According to r2SCAN meta-GGA, tetragonal LaFeGa5Ge (P4mm) has a magnetization M of 0.00 Bohr magnetons per atom.

According to r2SCAN+U+rVV10, monoclinic CoSn2O2F3 (Pc) has a magnetization M of 0.00 Bohr magnetons per atom.

At the r2SCAN meta-GGA level, tetragonal HfPd6Ga (P4/mmm) shows a magnetization M of 0.00 Bohr magnetons per atom.

As measured, Fe3NiN (Pm-3m) has a saturation moment per atom of 1.43 μB (powder). At the r2SCAN meta-GGA level, Fe3NiN (Pm-3m) shows a magnetization M of 1.77 Bohr magnetons per atom.

According to r2SCAN+rVV10, Ti2Au5As2 (P21/m) has a magnetization M of 0.00 Bohr magnetons per atom.

According to r2SCAN meta-GGA, monoclinic TaMo2C2 (P2_1/c) has a magnetization M of 0.00 Bohr magnetons per atom.

According to r2SCAN meta-GGA, hexagonal Zn3BN3 (P6_3/m) has a magnetization M of 0.00 Bohr magnetons per atom.

According to r2SCAN meta-GGA, ZrB8 (P-3m1) has a magnetization M of 0.00 Bohr magnetons per atom.

According to r2SCAN+rVV10, rock-salt PdH has a magnetization M of 0.00 Bohr magnetons per atom.

At the r2SCAN meta-GGA level, tetragonal Ga2IrO6 (P4_2/mnm) shows a magnetization M of 0.00 Bohr magnetons per atom.

At the r2SCAN meta-GGA level, cubic MoRu2Cu (Fm-3m) shows a magnetization M of 0.00 Bohr magnetons per atom.

At the r2SCAN+rVV10 level, tetragonal AgCuPtS2 (P-4m2) shows a magnetization M of 0.00 Bohr magnetons per atom.